PBE0 run on scheelite SrWO4 [I41/a] finished: electronic permittivity = 3.19
PBE0 run on Cs3Cu2I5 [#62] finished: lattice constant a = 10.382 Å, lattice constant b = 11.776 Å, lattice constant c = 14.729 Å; vs expt.: a = 10.147, b = 11.675, c = 14.386 Å (diffraction, on the paper's own axes)
RPBE run on antifluorite Li2Se finished: lattice constant a = 6.089 Å; vs expt.: a = 6.02 Å (anti-fluorite, 298 K)
r²SCANh run on half-Heusler TiPtSn [F-43m] finished: volume = 19.6 Å³/atom; vs expt.: volume = 19.48 Å³/atom (diffraction)
rVV10 run on CrB-type NiZr finished: lattice constant a = 3.318 Å, lattice constant b = 10.029 Å, lattice constant c = 4.103 Å; vs expt.: a = 3.268, c = 4.101 Å (on the paper's own axes)
r²SCANh run on B1 FLi (remark: of the electrons alone, at long wavelengths) finished: refractive index = 1.40, birefringence = 0.000; vs expt.: refractive index = 1.392 (single crystal, visible)
DFT (PBE) run on FeB-type PtY finished: lattice constant a = 7.078 Å, lattice constant b = 4.524 Å, lattice constant c = 5.586 Å
PBE0 run on MnSn2 [I4/mcm] finished: lattice constant a = 6.947 Å, lattice constant c = 5.533 Å; vs expt.: a = 6.65, c = 5.43 Å (CuAl2 type (C16))
B3LYP run on Ba2HgS5 [Pnma] finished: volume = 30.0 Å³/atom; vs expt.: volume = 27.67 Å³/atom (293 K, diffraction)
PBE+D3 run on Cu2Mg Laves phase finished: volume = 13.8 Å³/atom; vs expt.: volume = 14.42 Å³/atom (diffraction)
r²SCAN+D3 run on antiferroelectric CKN finished: formation energy = -0.39 eV/atom; vs expt.: CKN (Fm-3m): formation enthalpy = -113 kJ/mol (298 K)
r2SCAN meta-GGA run on mullite-type Bi2Ga4O9 finished: bulk modulus = 102 GPa; vs expt.: bulk modulus = 102 GPa (synchrotron powder XRD in diamond anvil cell)